Computed values

When AgAlSnS4 (space group I-4, tetragonal) is calculated with SevenNet-l3i5 (machine-learned potential), the formation energy is -0.6 eV atom⁻¹. We ran MACE-MPA-0 (machine-learned potential) on Ca2AuMg (space group P4/mmm, tetragonal) and found that its G_Hill is 16.34 GPa, its Hill-averaged Young's modulus is 41.56 GPa, its elastic constant C11 is 53.42 GPa, its elastic constant C12 is 11.60 GPa, its elastic constant C13 is 24.40 GPa and its elastic constant C33 is 45.68 GPa. When HfGeO4 (space group P-421m) is calculated with PBEsol, the hole eff. mass (directional harmonic avg.) is 1.968 m0, the G_Hill is 113.5 GPa, the Hill-averaged Young's modulus is 290.3 GPa, the elastic constant C11 is 282.5 GPa and the elastic constant C12 is 177.6 GPa. When BaSrCuSb2 (space group Cmc21) is calculated with r2SCAN, the theoretical density is 5.330 g/cc, the average nearest-neighbor distance ⟨dNN⟩ is 2.967 Å, the lattice constant a is 4.699 Å, the b-axis length is 17.84 Å, the c-axis lattice parameter is 7.911 Å and the mean distance d_avg of the 4 nearest atoms from the Cu site is 2.756 Å. We ran PBEsol on Sr3NbSn2O9 (space group P-3m1, trigonal) and found that its electronic density of states near the Fermi level (within about 0.4 eV) is 0.425 states/eV per atom. When GaAl2BP4 (space group P3m1) is calculated with r2SCAN, the formation energy is -0.4 eV atom⁻¹. We ran HSE06 on AgZnVO4 (space group I-4, tetragonal) (-0.8% (100) biaxial strain) and found that its computed min. direct gap is 4.080 eV, its energy relative to the unstrained structure is 0.470 meV atom⁻¹ and its average in-plane stress (σxx + σyy)/2 (tensile > 0) is -0.602 GPa. In experiments on Ag2Se (P212121), the volume is 19.86 Å³/atom (290 K, diffraction). We ran r2SCAN on Ag2Se (space group Cmcm, orthorhombic) and found that its V/N is 23 Å3/atom. When GaAl2B2N5 (space group R3m, rhombohedral) (-0.75% (0001) biaxial strain) is calculated with r2SCAN, the lowest ω_opt(Γ) (< 0 if imaginary) is 114.6 1/cm. We ran MACE-MPA-0 (machine-learned potential) on HIrS2 (space group R3m, rhombohedral) (remark: doubtful: it relaxed to a cell whose proportions differ from the given one's by over 8%) and found that its K0 is 41 GPa. We ran r²SCAN+D3(BJ) on AsOF (space group Pna21) and found that its lowest ω_opt(Γ) (< 0 if imaginary) is 52.30 1/cm. When TiCu2Al (space group Fm-3m, cubic) (-1% (110) biaxial strain) is calculated with r2SCAN, the theoretical density is 6.356 g/cc, the average nearest-neighbor distance ⟨dNN⟩ is 2.562 Å, the shortest Cu nearest-neighbour distance is 2.560 Å, the longest Cu bond length in the first coordination shell is 2.596 Å and the lattice strain perpendicular to the (110) planes is 0.661 %. We ran SevenNet-l3i5 (machine-learned potential) on Ta4VN5 (space group P-6m2, hexagonal) and found that its V/N is 11 Å3/atom. When SbInSe3 (space group P2_1/m, monoclinic) is calculated with PET-OMAD-S (machine-learned potential), the lowest ω_opt(Γ) (< 0 if imaginary) is 49.12 1/cm. We ran HSE06 on LuCoSi (space group P4/nmm, tetragonal) and found that its V/N is 16 Å3/atom. When Cs2SiS3 (space group C2/m) (-0.75% uniaxial strain along [010]) is calculated with PBEsol, the energy relative to the unstrained structure is 0.188 meV atom⁻¹ and the σ (uniaxial, tension positive) is -0.252 GPa.